Calculated properties

formula  symmetry  theory  cell volume per atom [Å3/atom]  lab value
chalcopyrite AgAlSe₂  -  r2SCAN  24.6  volume = 23.83 Å³/atom (diffraction)
CsSmS₂  P6₃/mmc, #194  r2SCAN+rVV10  29.9  -
MnFeO₃  I4/m, #87  r2SCAN  12.2  -
AgAuF₄  I4/mcm, #140  HSE06  15.8  volume = 15.12 Å³/atom (diffraction)